First-principles data

According to MS2, Cu₃Ir₃V₂ in P4̄m2, #115 (at p = 20 GPa) has a calculated band-gap energy of 0.00 eV.

According to GW (G0W0 from PBE), NbTaNa₂O₆ in P4/mmm, #123 has a calculated lowest direct bandgap of 3.119 eV.

According to DFT (r2SCAN), ZrHfS₄ in P4̄m2, #115 has a volume per atom of 20.6 Å³ per atom.

According to MACE-MPA-0 (machine-learned potential), Al₉TiTa₂ in Fmmm, #69 has a heat of formation of -0.36 eV per atom.

According to DFT-PBEsol, TaSbV₂O₁₀ in P4, #75 (under biaxial strain of +1.6% in the (001) plane) (remark: doubtful) has an electron band mass of 1.16 m0.

According to DFT (r2SCAN), MoNbTaP₃ in R3, #146 has a mean density of states in a window of roughly ±0.2 eV centred on EF of 0.403 states/eV per atom.

At the DFT-PBE level, Si₂CGe in P4̄m2, #115 (-1% uniaxial deformation along [100]) shows a lattice parameter c of 5.135 angstrom, a crystallographic density Dx of 3.818 g/cc, a mean nearest-neighbour distance of 2.075 angstrom, a minimum first-shell coordination distance d_min of Si of 1.986 angstrom, a distance from silicon to the furthest atom in its first coordination sphere of 2.005 angstrom and an average transverse strain of 0.582 %.

According to PET-OMat-S (machine-learned potential), cadmium thiogallate (CdGa₂S₄) in Fd3̄m, #227 (remark: without LO-TO splitting) has a highest phonon wavenumber at q = 0 (without LO–TO splitting) of 371 cm-1. In the lab, CdGa2S4 (I-4) shows a highest zone-centre phonon of 363 cm⁻¹ (single crystal, room-temperature Raman).

At the DFT-PBEsol level, VNaO₂ in R3̄m, #166 (keeping the NaCrO₂ lattice) shows a mean density of states in a window of roughly ±0.2 eV centred on EF of 0.858 states/eV per atom, an average Fermi velocity of 0.651 10⁵ m/s, a spin polarization around the Fermi energy of 98.27 % and a largest single-site spin moment (m_max) of 1.802 μB. Experiment gives unstrained VNaO2 (C2/m) an ordered moment of 0.98 μB (powder, for V).

At the MACE-MPA-0 (machine-learned potential) level, Ni₆FeMn in Pmm2, #25 shows a heat of formation of -0.07 eV per atom.

According to PBE+D3(BJ), WNbS₂Se₂ in P3m1, #156 (under biaxial strain of +2% in the (0001) plane) has a volume per atom of 19.9 Å³ per atom.

According to DFT-PBE, Mn₃MgF₈ in Immm, #71 has a magnetic moment per atom of 0.42 μB per atom.

According to DFT-PBE, Cu₅Li₃ in P3m1, #156 has a calculated band-gap energy of 0.00 eV.

At the PET-OMat-S (machine-learned potential) level, Cd2Zn8S8TeSe in Pm (+1.5% uniaxial strain along [100], other dimensions held) shows a strain-induced change in total energy of 1.479 meV per atom and an axial stress under uniaxial loading (tensile positive) of 1.382 GPa.

At the DFT (r2SCAN) level, NbVS₄ in Pmma, #51 shows a heat of formation of -0.81 eV per atom.

At the PBE+D3(BJ) level, In₂TlP₃ in P3m1, #156 (+3% uniaxial deformation along [11̄00]) shows a volume per atom of 26.8 Å³ per atom.

At the r2SCAN+D3(BJ) level, AlGa₂SbAs₂ in P3m1, #156 (remark: doubtful: it includes the strain energy of another functional's geometry) shows a heat of formation of -0.34 eV per atom.

At the WC level, V₂Se₅ in I4/mmm, #139 shows a mean density of states in a window of roughly ±0.2 eV centred on EF of 0.741 states/eV per atom.

According to DFT-PBE, Ga2Te5 in I4/m has a lowest zone-center optical phonon frequency (negative if imaginary) of 58.80 cm-1, an orientationally averaged electronic relative permittivity εr,∞ of 13.85 and a n∞ (orientational average) of 3.721.

According to DFT-PBE, GeTa3C3Sn in R3m (remark: doubtful: it includes the strain energy of another functional's geometry) has a heat of formation of 0.37 eV per atom.

At the DFT-PBE level, Ga₂Ca in R3̄m, #166 (remark: doubtful: it includes the strain energy of another functional's geometry) shows a heat of formation of -0.32 eV per atom. Measurements on Ga2Ca (P63/mmc) find a formation enthalpy of -116 kJ/mol, or -0.402 eV per atom (give or take 0.05, at 298 K, by liquid-gallium solution calorimetry).

According to MACE-MPA-0 (machine-learned potential), Ba2TiSnO6 in P4mm has a heat of formation of -2.78 eV per atom.

According to DFT-PBEsol, VCoLa₂O₆ in P4/mmm, #123 has a heat of formation of -2.66 eV per atom.

According to r2SCAN+rVV10+SOC, Ti₄S₂Se₃Te₃ in P3m1, #156 (keeping the Mo₄S₂Se₃Te₃ lattice) has a calculated band-gap energy of 0.00 eV.